Simulation summary

We ran r²SCAN+SOC on GaAl3N3Sb [Cm] and found that its volume per atom is 15.8 Å3/atom.
We ran PET-OMAD-S+D3(BJ) (machine-learned potential) on TlNaTeBr4Cl2 [C2, #5] (at the lattice parameters of KNaTeBr4Cl2) (remark: doubtful: it relaxed to a cell whose proportions differ from the given one's by over 8%; without LO-TO splitting) and found that its highest phonon wavenumber at q = 0 (without LO–TO splitting) is 244 cm⁻¹.
We ran DFT (PBEsol) on Y2W2S9 [P-1] and found that its theoretical density is 5.034 g/cm³, its nearest-neighbor distance averaged over all atoms is 2.348 Å, its cell parameter a is 7.915 Å, its b lattice parameter is 8.506 Å, its length of lattice vector c is 8.545 Å and its first-shell ⟨d⟩ at the S site is 2.330 Å.
When fcc copper is calculated with MEAM (force field), the volume per atom is 11.8 Å3/atom. Measurements on it find a volume of 11.81 Å³/atom (diffraction).
When Ca2PtCu3 [R-3m] is calculated with DFT (PBEsol), the frequency of the lowest Γ-point optical mode (negative values denote imaginary frequencies) is 115.6 cm⁻¹, the phonon-induced electrical resistivity parallel to the basal plane at 300 K is 19.58 μΩ·cm, the phonon-limited resistivity along the c axis at 300 K is 23.96 μΩ·cm, the λ is 0.299 and the conduction-electron mean free path at 300 K is 8.965 nm.
We ran PET-OMAD-S (machine-learned potential) on InGa3AsP3 [R3m, #160] (remark: without LO-TO splitting) and found that its highest phonon wavenumber at q = 0 (without LO–TO splitting) is 360 cm⁻¹.
We ran RPA@r²SCAN on MgTe [F-43m] and found that its formation energy per atom is -1.10 eV per atom. Measurements on MgTe (phase not stated) find a formation enthalpy of -50 kcal/mol (298 K).
We ran DFT (r2SCAN) on KHg2AlS4 [I222, #23] (under an applied pressure of 1.5 GPa) and found that its maximum distance from Al to its first-shell neighbors is 2.257 Å and its change in cell volume is -5.772 %.
When MgYPd2 [P4/mmm] is calculated with DFT (PBEsol), the volume per atom is 18.3 Å3/atom.
When Hg3Zn3Se4Te2 [Cm, #8] is calculated with r²SCANh, the calculated energy band gap is 0.82 eV.
We ran SG4 on rock salt zirconium carbide [Fm-3m, #225] (+1% [111] uniaxial strain) and found that its volume per atom is 12.8 Å3/atom. As measured, unstrained ZrC (Fm-3m) has a volume of 12.98 Å³/atom (298 K, diffraction).
We ran r²SCAN+rVV10 on Pb3S2Se [C2/c, #15] (-2.4% (001) biaxial strain, out-of-plane dimension fixed) and found that its energy difference ΔE with respect to the unstrained lattice is 13.27 meV per atom and its average in-plane stress (σxx + σyy)/2 (tensile > 0) is -3.431 GPa.
When Li4SrSb2 [R-3m, #166] is calculated with PET-OMAD-S (machine-learned potential), the elastic constant C44 is 15.64 GPa, the Poisson's ratio (Voigt–Reuss–Hill average) is 0.194, the longitudinal wave velocity of the polycrystalline aggregate is 4.007 km s⁻¹, the speed of sound (shear waves, polycrystal) is 2.469 km s⁻¹ and the Debye characteristic temperature from elastic data is 287.5 K.
When Sc2InGaO6 [P-3m1, #164] is calculated with DFT (PBEsol) (remark: without LO-TO splitting), the highest phonon wavenumber at q = 0 (without LO–TO splitting) is 651 cm⁻¹.
We ran optB88-vdW on AuCu [Pmmn] (remark: doubtful: it relaxed to a cell whose proportions differ from the given one's by over 8%) and found that its D(E) averaged from about 0.2 eV below to about 0.2 eV above EF is 0.277 states/eV per atom and its mean Fermi speed is 9.756 10⁵ m/s.
We ran r²SCAN+SOC on MoSi2-type Ti2Pd (-1.5% [100] uniaxial strain) and found that its volume per atom is 15.9 Å3/atom. As measured, unstrained Ti2Pd (I4/mmm) has a volume of 16.00 Å³/atom (diffraction).
When SnSi9 [Imm2, #44] is calculated with DFT (PBEsol), the Debye characteristic temperature from elastic data is 519.0 K.
When Ta2MoC2Si [I4mm] is calculated with DFT (PBEsol), the D(E) averaged from about 0.2 eV below to about 0.2 eV above EF is 0.478 states/eV per atom, the Hill shear modulus is 120.7 GPa, the E_VRH is 307.4 GPa, the elastic constant C11 is 430.9 GPa, the elastic constant C12 is 192.1 GPa and the elastic constant C13 is 111.2 GPa.
When VNb3CN3 [P3m1] is calculated with DFT (PBEsol), the volume per atom is 10.3 Å3/atom.
When magnesium hexafluorostannate (MgSnF6) [R-3, #148] is calculated with DFT (r2SCAN), the low-frequency dielectric constant is 4.8.
We ran r²SCAN+SOC on Ta2Ti4CN2 [C2, #5] and found that its volume per atom is 12.8 Å3/atom.
We ran DFT (r2SCAN) on Y2AgAu3In2 [P-4m2, #115] and found that its calculated energy band gap is 0.00 eV.
When Si5C [P3m1] (at 4 GPa) is calculated with DFT (PBEsol), the calculated energy band gap is 0.00 eV.
When MgCd2ZnTe4 [Pmm2, #25] is calculated with DFT (LDA), the calculated direct band gap is 0.909 eV.